DFT results

Q: What does DFT-LDA give for Hf$_4$O (space group Pm$\bar{3}$m) (remark: without LO-TO splitting)?
A: The highest-frequency Γ mode without LO–TO splitting is 492 cm^-1.

Task: estimate the PET-MAD-S 1.6 (machine-learned potential) result for Y6P3TeSe2 (space group C2/m) (remark: without LO-TO splitting).
Answer: highest-frequency Γ mode without LO–TO splitting 314 cm^-1

Q: What does rVV10 give for Bi$_4$Sb$_2$S$_3$ (space group P$\bar{3}$m1) (under biaxial strain of +0.75% in the (0001) plane) (remark: without LO-TO splitting)?
A: The highest-frequency Γ mode without LO–TO splitting is 203 cm^-1.

Task: estimate the DFT (PBEsol) result for ordered Ta$_{0.5}$Nb$_{0.5}$TiC (space group P3m1) (remark: without LO-TO splitting).
Answer: highest-frequency Γ mode without LO–TO splitting 642 cm^-1

Q: What does DFT (PBEsol) give for ZrRh2Pd (space group P4/mmm) (remark: without LO-TO splitting)?
A: The highest-frequency Γ mode without LO–TO splitting is 217 cm^-1.

Task: estimate the DFT (r2SCAN) result for MgAgAsO4 (space group Cmcm) (remark: without LO-TO splitting).
Answer: highest-frequency Γ mode without LO–TO splitting 888 cm^-1

Task: estimate the PET-MAD-S 1.6 (machine-learned potential) result for Nb$_4$N$_5$ (space group I4/m) (under biaxial strain of +0.8% in the (001) plane) (remark: without LO-TO splitting).
Answer: highest-frequency Γ mode without LO–TO splitting 588 cm^-1

Q: What does MACE-MPA-0 (machine-learned potential) give for PbNbO$_3$ (space group Pm$\bar{3}$m) (using the BaNbO$_3$ cell parameters) (remark: without LO-TO splitting)?
A: The highest-frequency Γ mode without LO–TO splitting is 371 cm^-1.

Task: estimate the PET-OMat-S (machine-learned potential) result for Hf$_2$MoPd (space group Fm$\bar{3}$m) (remark: without LO-TO splitting).
Answer: highest-frequency Γ mode without LO–TO splitting 179 cm^-1

Q: What does PET-OMat-S (machine-learned potential) give for MoSi2-type Au$_2$Al (uniaxially strained by +1.6% along [110]) (remark: without LO-TO splitting)?
A: The highest-frequency Γ mode without LO–TO splitting is 199 cm^-1.

Task: estimate the DFT (PBEsol) result for Y$_2$S$_2$Se (space group Immm) (remark: without LO-TO splitting).
Answer: highest-frequency Γ mode without LO–TO splitting 305 cm^-1

Q: What does DFT (r2SCAN) give for Rh6CuNiAl4 (space group I4/mmm) (-2.25% biaxial strain in the (100) plane, other dimensions held) (remark: without LO-TO splitting)?
A: The highest-frequency Γ mode without LO–TO splitting is 405 cm^-1.

Task: estimate the DFT (PBEsol) result for CuCNS (space group P6$_3$mc) (strained +3.6% in shear between [0001] and [1$\bar{1}$00]) (remark: without LO-TO splitting).
Answer: highest-frequency Γ mode without LO–TO splitting 2166 cm^-1
Experimentally, unstrained CuCNS (3-layer polytype, R3m) has a highest zone-centre phonon of 2173 cm⁻¹ (powder, Raman).

Task: estimate the SevenNet-l3i5+D3(BJ) (machine-learned potential) result for GdSeF (space group P4/nmm) (remark: without LO-TO splitting).
Answer: highest-frequency Γ mode without LO–TO splitting 290 cm^-1

Task: estimate the r2SCAN+D3(BJ)-ATM result for ordered In$_{0.25}$Al$_{0.75}$P$_{0.25}$As$_{0.75}$ (space group Pmm2) (remark: without LO-TO splitting).
Answer: highest-frequency Γ mode without LO–TO splitting 425 cm^-1

Task: estimate the DFT (r2SCAN) result for Pd$_2$Co$_3$In$_3$ (space group P$\bar{6}$2m) (remark: without LO-TO splitting).
Answer: highest-frequency Γ mode without LO–TO splitting 273 cm^-1